formula; symmetry; case; method; remark; result; observed
Li4MgZr3N6; R-3m; -; r2SCAN; -; calculated band-gap energy 1.85 eV; -
KNa2As; Fm-3m, No. 225; -; HSE06; -; net magnetic moment μ 0.00 μB/atom; -
Mn2Ni2Sn3; Pnma, No. 62; -; r2SCAN; -; "D_calc 8.05 g/cm3; energy relative to the most stable decomposition products 87 meV atom⁻¹; E_coh 3.73 eV atom⁻¹; electronic density of states at the Fermi level N(EF) 0.56 per eV per atom"; -
ErScNi (30-32); P-62m, No. 189; no spin; r2SCAN; -; surface energy per unit area 1.35 J m-2; -
calcite-type zinc carbonate; -; -; G₀W₀@r2SCAN, before the exciton; -; one-shot GW bandgap before subtracting the exciton binding energy 6.93 eV; -
KMn8O16; P1, No. 1; -; r2SCAN+U; -; average volume per atom 11.1 Å^3/atom; -
NbNiPd2; I4/mmm, No. 139; -; r2SCAN; -; "D_calc 10.60 g/cm3; energy relative to the most stable decomposition products 45 meV atom⁻¹; E_coh 5.16 eV atom⁻¹; electronic density of states at the Fermi level N(EF) 0.45 per eV per atom"; -
Sm2Zr2O5SeS; I4mm; -; r2SCAN; 4f moments left out; net magnetic moment μ 0.00 μB/atom; -
Dy2Pt2O7; Imma, No. 74; -; r2SCAN; -; formation energy from the elements -2.20 eV atom⁻¹; -
Ca2Al2O5; Ima2; -; HSE06; -; average volume per atom 11.3 Å^3/atom; -
Hf2MnIr (311); Fm-3m, No. 225; no spin; r2SCAN; -; workfunction 3.73 eV; -
Y2Bi12PtRuO24; R-3; gap: HSE06; the Bethe-Salpeter equation (on r2SCAN's bands); -; BSE binding energy of the lowest singlet exciton 0.394 eV; -
Cu3TiTe4 (100); P-43m, No. 215; -; RPBE; on (100), next to Te and Ti; "RPBE energy barrier for dissociative chemisorption of H2(g) 0.74 eV; dissociation barrier of adsorbed H2 (RPBE) 0.99 eV; RPBE transition-state energy for H2 dissociation 0.74 eV"; -
InIrO4; P21/c, No. 14; -; r2SCAN; -; "maximum on-site magnetic moment 0.58 Bohr magnetons; magnetization 0.00 T; abs((N_↑ − N_↓)/(N_↑ + N_↓)) at EF 0.00 %; energy by which FM order is favored over the best competing order -66 meV per magnetic atom"; -
Ni2SnTe3; P21, No. 4; -; r2SCAN; -; "D_calc 8.01 g/cm3; energy relative to the most stable decomposition products 76 meV atom⁻¹; E_coh 3.40 eV atom⁻¹; electronic density of states at the Fermi level N(EF) 0.53 per eV per atom"; -
ErOs; Pm-3m; -; r2SCAN; 4f moments left out; net magnetic moment μ 0.00 μB/atom; -
CsIn2SbSe2; P-4m2, No. 115; elements: metals; r2SCAN+rVV10; -; formation energy of the most stable exchange antisite pair 2.05 eV; -
RbInTe2; I4/mcm; -; r2SCAN+rVV10; -; "D_calc 5.27 g/cm3; energy relative to the most stable decomposition products -85 meV atom⁻¹; E_coh 3.02 eV atom⁻¹"; -
CaGa2O4; Pna21; -; HSE06; -; formation energy from the elements -2.32 eV atom⁻¹; -
Cs2PaO3; Cmcm; -; r2SCAN+rVV10; -; formation energy from the elements -2.65 eV atom⁻¹; -
CaYNi2Ga2; P4mm, No. 99; -; r2SCAN; -; "modulus of rigidity (G) 34 GPa; modulus of elasticity 87 GPa"; -
Ir2CuB; Cmcm, No. 63; -; r2SCAN; -; average volume per atom 11.8 Å^3/atom; -
KSr4P2I3; P-3m1, No. 164; -; r2SCAN; -; average volume per atom 36.3 Å^3/atom; -
Cd3Sn2TeI6Br2; P-3m1, No. 164; -; r2SCAN+rVV10; -; "modulus of rigidity (G) 9 GPa; modulus of elasticity 24 GPa"; -
CoPt2Cu (10-14); R-3m, No. 166; -; r2SCAN; -; workfunction 5.24 eV; -
MgZnTeSe; R3m, No. 160; -; HSE06; -; calculated band-gap energy 2.14 eV; -
RhPtSb2; P-3m1; -; r2SCAN; -; net magnetic moment μ 0.00 μB/atom; -
La8Ti7TcSb8O48; P312, No. 149; -; HSE06; -; calculated band-gap energy 3.27 eV; -
Ta7WSi16; P222; -; r2SCAN; -; average volume per atom 14.4 Å^3/atom; -
Ba4Sc8Ru3RhSb4; Cmmm; -; r2SCAN+rVV10; -; net magnetic moment μ 0.00 μB/atom; -
lanthanum orthophosphate; P21/c, No. 14; -; HSE06; -; formation energy from the elements -3.19 eV atom⁻¹; formation enthalpy = -1994 kJ/mol (powder, 298 K, oxide melt solution calorimetry)
Pt2CuSi; Pnma, No. 62; -; r2SCAN; -; net magnetic moment μ 0.00 μB/atom; -